Calculated properties

We ran GGA-PBE on tetragonal Al$_{2}$InGaN$_{4}$ in P4/mmm and found that its calculated direct band gap is 2.375 eV.
We ran GGA-PBEsol on a sheet of GeSe (+6% uniaxial strain along a shortest lattice vector, other dimensions held) and found that its total energy per atom referenced to zero strain is 23.30 meV atom⁻¹ and its uniaxial stress as force per unit width (positive for tension) is 2.892 N/m.
As measured, unstrained AlAs (F-43m) has a shear modulus of 44 GPa and a Young's modulus of 116 GPa. When wurtzite aluminium arsenide in P6$_{3}$mc (on the lattice of GaAs) is calculated with GFN1-xTB (tight binding), the Voigt–Reuss–Hill shear modulus is 25.51 GPa, the polycrystalline Young's modulus (Hill) is 60.83 GPa, the elastic constant C$_{11}$ is 69.56 GPa, the elastic constant C$_{12}$ is 18.12 GPa, the elastic constant C$_{13}$ is 8.81 GPa and the elastic constant C$_{33}$ is 86.30 GPa.
When orthorhombic CoTiSi$_{4}$ in Amm2 is calculated with DFT-LDA, the density of states within about 0.2 eV of the Fermi energy is 0.544 states/eV per atom.
When rhombohedral SiSn in R3m (-1% biaxial strain in the (0001) plane) is calculated with GGA-PBEsol, the average volume per atom is 26.4 Å3/atom.
We ran GGA-PBE on Na2LiS3 in Amm2 (at 3 GPa) and found that its average volume per atom is 19.3 Å3/atom.
When rhombohedral Al$_{2}$In$_{5}$P$_{2}$As$_{5}$ in R3m is calculated with GGA-PBEsol, the average volume per atom is 25.8 Å3/atom.
We ran GGA-PBE on rhombohedral Al1 Bi2 Fe1 O6 in R3 (+0.75% biaxial strain in the (0001) plane) and found that its largest single-site spin moment (m$_{max}$) is 3.955 μ_B, its total energy per atom referenced to zero strain is 1.145 meV atom⁻¹ and its mean biaxial stress (tension positive) is 2.300 GPa.
When orthorhombic ReMo in Cmmm is calculated with GGA-PBE, the formation energy is 0.10 eV/atom.
We ran GGA-PBE on SrIn2SbP in P63mc and found that its average volume per atom is 31.0 Å3/atom.
We ran PET-MAD-S 1.6 (machine-learned potential) on Pb2SSe in Imma and found that its bulk elastic modulus is 52 GPa.
When trigonal MoWS$_{3}$Se in P3m1 (at 1 GPa) is calculated with PBE+D3(BJ), the average volume per atom is 17.6 Å3/atom.
We ran PET-OMat-S (machine-learned potential) on orthorhombic Ti$_{3}$Nb$_{2}$N$_{5}$ in Immm (remark: without LO-TO splitting) and found that its maximum zone-center phonon frequency (no LO-TO splitting) is 561 1/cm.
When Sn4SSe5Te2 in P3m1 (+3% biaxial strain in the (0001) plane) is calculated with PBE+D3(BJ), the ε$_{zz}$ (z normal to the (0001) plane) is -4.288 %.
We ran PBE+D3(BJ) on Mg2PI in R3m and found that its a-axis length is 4.285 Å, its lattice parameter c is 21.92 Å, its ρ is 2.952 g cm⁻³ and its mean nearest-neighbor separation is 2.534 Å.
When rhombohedral ZnCaTe$_{2}$ in R$\bar{3}$m is calculated with vdW-DF-cx, the lowest optical-branch frequency at the BZ center (negative for an imaginary mode) is 69.23 1/cm.
In experiments on HgSe (F-43m), the shear modulus is 14.8 GPa (isotropic average of measured elastic constants), the C11 is 62.2 GPa (zinc blende, 292 K, ultrasound), the C12 is 46.4 GPa (ultrasonic), the C44 is 22 GPa (at 300 K, by pulse-echo sound-velocity measurements) and the Poisson's ratio is 0.361 (isotropic average of measured elastic constants). We ran WC on zinc-blende HgSe in F-43m and found that its Voigt–Reuss–Hill shear modulus is 13.85 GPa, its polycrystalline Young's modulus (Hill) is 38.12 GPa, its elastic constant C$_{11}$ is 60.78 GPa, its elastic constant C$_{12}$ is 46.61 GPa, its elastic constant C$_{44}$ is 21.64 GPa and its isotropic Poisson ratio (VRH) is 0.376.
When Ti3CN2 in Immm (-2.4% biaxial strain in the (001) plane) is calculated with PET-OMAD-S (machine-learned potential), the total energy per atom referenced to zero strain is 20.54 meV atom⁻¹ and the mean biaxial stress (tension positive) is -15.01 GPa.
We ran r²SCAN on Ti3Mo3Co7 in R3m (+0.75% biaxial strain in the (11-20) plane) and found that its average volume per atom is 12.6 Å3/atom.
When orthorhombic Zr$_{3}$HfSe$_{8}$ in Pmmm is calculated with GGA-PBEsol (remark: doubtful: it includes the strain energy of another functional's geometry), the formation energy is -1.00 eV/atom.
We ran r²SCAN on orthorhombic GaIn$_{2}$PAs$_{2}$ in Immm (at 2 GPa) and found that its density of states within about 0.2 eV of the Fermi energy is 0.503 states/eV per atom.
When trigonal WNb$_{2}$CN$_{2}$ in P3m1 is calculated with GGA-PBEsol, the density of states within about 0.2 eV of the Fermi energy is 0.196 states/eV per atom, the directionally averaged bare plasma frequency is 1.991 eV, the ab-plane unscreened plasma frequency is 2.283 eV, the ω$_{p}$ ∥ c is 1.212 eV, the orientationally averaged ρλ figure of merit is 37.48 10⁻¹⁶ Ω m² and the in-plane ρλ product is 28.92 10⁻¹⁶ Ω m².
We ran r²SCAN on TiHfCN in P4/mmm (-0.8% uniaxial strain along [001]) (remark: without LO-TO splitting) and found that its maximum zone-center phonon frequency (no LO-TO splitting) is 616 1/cm.
When Al4P3As in Pm (+1.5% biaxial strain in the (100) plane) is calculated with PET-OMAD-S+D3(BJ) (machine-learned potential), the average volume per atom is 20.9 Å3/atom.